Computed values

MnMoP2 (P-3m1, trigonal) was studied in GGA-PBE, where its volume equals 13.6 Å³ per atom. Within SevenNet-0 (machine-learned potential), Sc2AlN3 (P-3m1) (+2.4% uniaxial strain along [0001]) is found to have a volume of 10.6 Å³ per atom. Within GGA-PBEsol, Ni2PtCo2 (R3m, rhombohedral) (+2.4% (0001) biaxial strain) is found to have a volume of 12.0 Å³ per atom. Ni2K3O4 (Cmcm, orthorhombic) was studied in PBE+U, where its volume equals 16.7 Å³ per atom. In the lab, Ni2K3O4 (Cmcm) shows a volume of 16.02 Å³/atom (diffraction). Within LAK, RbSn2AsBr2 (P-6m2) is found to have a volume of 34.2 Å³ per atom. Within GGA-PBE, GaTlF4 (I-4m2, tetragonal) is found to have a volume of 19.2 Å³ per atom. Ga2BiLaO6 (P4/mmm, tetragonal) (P = 10 GPa) was studied in GGA-PBE, where its volume equals 11.4 Å³ per atom. Zn3STe2 (P3m1) was studied in GGA-PBE, where its volume equals 26.6 Å³ per atom. Fe9LuGe2 (I4_1/amd, tetragonal) was studied in GGA-PBE, where its volume equals 13.2 Å³ per atom. Within PBE+D3+SOC, silver subfluoride (Ag2F) (P-3m1) is found to have a volume of 14.8 Å³ per atom. As measured, it has a volume of 14.56 Å³/atom (diffraction). Ge3Si2 (R-3m) (+2.4% biaxial strain in the (0001) plane) was studied in r²SCAN, where its volume equals 22.6 Å³ per atom. Within PBE+D3(BJ), MoWS2Se2 (Pm, monoclinic) (+2% (001) biaxial strain) is found to have a volume of 19.2 Å³ per atom.